DFT results

Task: estimate the DFT (PBEsol) result for the (11-20) trigonal ordered Ge0.5SiSn0.5C surface (P3m1) (3.5 Å film).
Answer: electron affinity χ 4.18 eV

Task: estimate the PBEsol+D3 result for an atomically thin sheet of rhombohedral Sb2Se2Te (R-3m) (3 layers).
Answer: electron affinity χ 4.71 eV

Q: What does DFT (PBEsol) give for the (10-10) trigonal GaIn5N6 surface (P31m) (5.2 Å film)?
A: The electron affinity χ is 4.79 eV.

Task: estimate the HSE06@PBE result for Si on the B site (Si_B) in a sheet of BN (1 in 16).
Answer: electron affinity χ 2.54 eV

Q: What does HSE03 give for the (11-20) trigonal TiSiC2 surface (P3m1) (9.7 Å film)?
A: The electron affinity χ is 2.97 eV.

Task: estimate the PBE+D3(BJ) result for an atomically thin sheet of epsilon-InSe (2 layers).
Answer: electron affinity χ 4.61 eV
As measured, InSe (layered, R3m) has an electron affinity of 4.45 eV (few layers).

Task: estimate the DFT (PBE) result for the (11-20) rhombohedral Si3C surface (R3m) (3.4 Å film).
Answer: electron affinity χ 4.22 eV

Task: estimate the optB88-vdW result for an atomically thin sheet of WS2.
Answer: electron affinity χ 3.91 eV

Task: estimate the DFT (LDA) result for an atomically thin sheet of rhombohedral SnSb2Te4 (R-3m) (1 layer).
Answer: electron affinity χ 4.44 eV

Q: What does PW91 give for an atomically thin sheet of Ga5AlSe5S (remark: doubtful)?
A: The electron affinity χ is 3.60 eV.

Task: estimate the DFT (PBEsol) result for the (110) surface of zinc-blende GaAs (F-43m) (10.1 Å film).
Answer: electron affinity χ 4.26 eV
Experimentally, it has an electron affinity of 4.07 eV (single crystal, (110) face, photoelectric threshold minus gap).

Q: What does DFT (r2SCAN) give for the (11-20) rhombohedral ordered InP0.5As0.5 surface (R3m) (6.3 Å film)?
A: The electron affinity χ is 4.45 eV.